{"formula": "tetragonal Ru₂YLaSi₂", "sg": "No. 99", "case": "Zr on the Y site (Zr_Y), on 1 of 4 sublattice sites", "xc": "HSEsol", "DOS within ~0.4 eV of EF [states/eV per atom]": 0.472}
{"formula": "tetragonal Fe₂Pd₅Ni", "sg": "No. 139", "xc": "HSE06", "remark": "doubtful: it includes the strain energy of another functional's geometry", "formation energy from the elements [eV atom⁻¹]": -0.3}
{"formula": "SrRh2Ga2", "sg": "P4/nmm", "xc": "GGA-PBEsol", "DOS within ~0.2 eV of EF [states/eV per atom]": 0.424, "G_Hill [GPa]": 35.03, "modulus of elasticity (Hill average) [GPa]": 94.84, "C11 [GPa]": 161.3, "C12 [GPa]": 68.01, "C13 [GPa]": 91.51}
{"formula": "(100) tetragonal Ag₄Pd₅ surface", "sg": "No. 139", "case": "film thickness 16.8 Å", "xc": "r²SCAN", "surface energy per unit area [J/m2]": 1.6}
{"formula": "orthorhombic VIn₂O₅", "sg": "No. 63", "xc": "MACE-MPA-0 (machine-learned potential)", "softest optical mode frequency at q = 0 (negative if unstable) [cm-1]": -94.68}
{"formula": "orthorhombic GaSrSb", "sg": "No. 62", "xc": "GGA-PBEsol", "mean atomic volume [Å3/atom]": 30}
{"formula": "bismuth telluride", "case": "free-standing 2D crystal", "xc": "GGA-PBEsol", "ionization potential [eV]": 5.3}
{"formula": "RhPt3", "sg": "P4/mmm", "xc": "TASK", "DOS within ~0.2 eV of EF [states/eV per atom]": 1.730, "avg. Fermi velocity vF [10⁵ m/s]": 3.484}
{"formula": "hexagonal lead telluride", "sg": "No. 194", "measured": "PbTe (Fm-3m): volume 33.73 Å³/atom (diffraction)", "xc": "PET-OMAD-S (machine-learned potential)", "mean atomic volume [Å3/atom]": 34}
{"formula": "rhombohedral Ag₃Cs₃P₂", "sg": "No. 166", "xc": "HSE06", "compression modulus [GPa]": 20}
{"formula": "orthorhombic Si₈C₇Ge", "sg": "No. 38", "case": "neutral C vacancy (V_C) (site 2 of 4), 32-atom host supercell", "xc": "r²SCAN", "calculated HOMO-LUMO energy gap ΔEHL [eV]": 0.000}
{"formula": "(010) monoclinic Ca₄SrO₅ surface", "sg": "No. 12", "case": "film thickness 5.1 Å", "xc": "GGA-PBEsol", "surface energy per unit area [J/m2]": 1.6}